{"compound": "In₂GaP₃", "space_group": "Imm2, No. 44", "method": "DFT-LDA", "remark": "without LO-TO splitting", "maximum zone-center phonon frequency (no LO-TO splitting) [cm-1]": 371}
{"compound": "2H-MoTe₂", "space_group": "P6₃/mmc, No. 194", "system": "under uniaxial strain of +2% in the [112̄0] direction, other dimensions fixed", "method": "r2SCAN+rVV10", "remark": "without LO-TO splitting", "maximum zone-center phonon frequency (no LO-TO splitting) [cm-1]": 290, "measured": "unstrained MoTe2 (P63/mmc): highest zone-centre phonon 290 cm⁻¹ (micro-Raman)"}
{"compound": "SnPbSeTe", "space_group": "P4/mmm", "method": "GGA-PBEsol", "remark": "without LO-TO splitting", "maximum zone-center phonon frequency (no LO-TO splitting) [cm-1]": 100}
{"compound": "YGa₃", "space_group": "Pm3̄m, No. 221", "method": "DFT-LDA", "remark": "without LO-TO splitting", "maximum zone-center phonon frequency (no LO-TO splitting) [cm-1]": 218}
{"compound": "2H-SnS₂", "method": "MACE-MPA-0+D3(BJ) (machine-learned potential)", "remark": "without LO-TO splitting", "maximum zone-center phonon frequency (no LO-TO splitting) [cm-1]": 320, "measured": "highest zone-centre phonon 339 cm⁻¹ (single crystal, room-temperature far-infrared reflectivity)"}
{"compound": "LiZnP", "space_group": "F-43m", "system": "-2% biaxial strain in the (001) plane", "method": "GGA-PBE", "remark": "without LO-TO splitting", "maximum zone-center phonon frequency (no LO-TO splitting) [cm-1]": 380, "measured": "unstrained LiZnP (F-43m): highest zone-centre phonon 363 cm⁻¹ (Raman scattering)"}
{"compound": "WGe", "space_group": "P6̄m2, No. 187", "method": "GGA-PBE", "remark": "without LO-TO splitting", "maximum zone-center phonon frequency (no LO-TO splitting) [cm-1]": 271}
{"compound": "Hf4PtZn", "space_group": "C2/m", "method": "SevenNet-l3i5 (machine-learned potential)", "remark": "without LO-TO splitting", "maximum zone-center phonon frequency (no LO-TO splitting) [cm-1]": 161}
{"compound": "matlockite PbFCl", "method": "GGA-PBE", "remark": "without LO-TO splitting", "maximum zone-center phonon frequency (no LO-TO splitting) [cm-1]": 276}
{"compound": "HfWN₂", "space_group": "P6̄m2, No. 187", "method": "PET-OMat-S (machine-learned potential)", "remark": "without LO-TO splitting", "maximum zone-center phonon frequency (no LO-TO splitting) [cm-1]": 548}
{"compound": "HfVO₄", "space_group": "P4̄m2, No. 115", "method": "PET-OMat-S (machine-learned potential)", "remark": "without LO-TO splitting", "maximum zone-center phonon frequency (no LO-TO splitting) [cm-1]": 670}
{"compound": "Ti₃Nb₃C₄Si₂", "space_group": "P3m1, No. 156", "method": "SevenNet-l3i5 (machine-learned potential)", "remark": "without LO-TO splitting", "maximum zone-center phonon frequency (no LO-TO splitting) [cm-1]": 628}
{"compound": "WGe₂", "space_group": "I4/mmm, No. 139", "system": "biaxially strained by +1% in the (100) plane, cell otherwise fixed", "method": "CHGNet 0.3.0 (machine-learned potential)", "remark": "without LO-TO splitting", "maximum zone-center phonon frequency (no LO-TO splitting) [cm-1]": 198}
{"compound": "Sr₂GaSbO₆", "space_group": "P4/mmm, No. 123", "method": "MACE-MPA-0 (machine-learned potential)", "remark": "without LO-TO splitting", "maximum zone-center phonon frequency (no LO-TO splitting) [cm-1]": 728}
{"compound": "PbSi3C4", "space_group": "Pmm2", "system": "on the lattice of SnSi3C4", "method": "GGA-PBEsol", "remark": "without LO-TO splitting", "maximum zone-center phonon frequency (no LO-TO splitting) [cm-1]": 866}
{"compound": "In2GaAlS6", "space_group": "P-6m2", "method": "GGA-PBEsol", "remark": "without LO-TO splitting", "maximum zone-center phonon frequency (no LO-TO splitting) [cm-1]": 443}
{"compound": "B3 AlSb", "method": "GGA-PBEsol", "remark": "without LO-TO splitting", "maximum zone-center phonon frequency (no LO-TO splitting) [cm-1]": 311, "measured": "highest zone-centre phonon 319 cm⁻¹ (infrared reststrahlen reflectivity)"}
{"compound": "antifluorite Rb₂S", "space_group": "Fm3̄m, No. 225", "system": "biaxial ε_∥ = -3%, (001) plane", "method": "MACE-MPA-0 (machine-learned potential)", "remark": "without LO-TO splitting", "maximum zone-center phonon frequency (no LO-TO splitting) [cm-1]": 146}
{"compound": "KSrCO₃F", "space_group": "P6̄m2, No. 187", "system": "[0001] axis strained uniaxially by +4.5%", "method": "r2SCAN meta-GGA", "remark": "without LO-TO splitting", "maximum zone-center phonon frequency (no LO-TO splitting) [cm-1]": 1443}
{"compound": "CdPbSSe", "space_group": "Cm, No. 8", "method": "PET-OMat-S (machine-learned potential)", "remark": "without LO-TO splitting", "maximum zone-center phonon frequency (no LO-TO splitting) [cm-1]": 280}
{"compound": "ZrS₂", "system": "two-dimensional crystal, in-plane strain: +2%, biaxial", "method": "MACE-MPA-0 (machine-learned potential)", "remark": "without LO-TO splitting", "maximum zone-center phonon frequency (no LO-TO splitting) [cm-1]": 299}
{"compound": "Ga₃P₂As", "space_group": "P3m1, No. 156", "system": "lattice parameters set to Al₃P₂As values", "method": "GGA-PBEsol", "remark": "without LO-TO splitting", "maximum zone-center phonon frequency (no LO-TO splitting) [cm-1]": 360}
{"compound": "ScInN2", "space_group": "P4/mmm", "system": "+1% uniaxial strain along [110], other dimensions held", "method": "PET-MAD-S 1.6 (machine-learned potential)", "remark": "without LO-TO splitting", "maximum zone-center phonon frequency (no LO-TO splitting) [cm-1]": 517}
{"compound": "HfSi", "space_group": "Cmmm, No. 65", "system": "lattice parameters set to TiSi values", "method": "PET-OMat-S (machine-learned potential)", "remark": "without LO-TO splitting", "maximum zone-center phonon frequency (no LO-TO splitting) [cm-1]": 408}